## orthorhombic CaCl2 [Pnnm, no. 58], +1% biaxial strain in the (100) plane
MACE-MPA-0 (machine-learned potential) results
atomic volume: 29.5 Å^3/atom
measured: unstrained CaCl2 (Pnnm): volume = 28.09 Å³/atom (diffraction)

## Hf2Zr3S7Se3 [P3m1, no. 156], +3% biaxial strain in the (0001) plane
rev-vdW-DF2 results
atomic volume: 24.1 Å^3/atom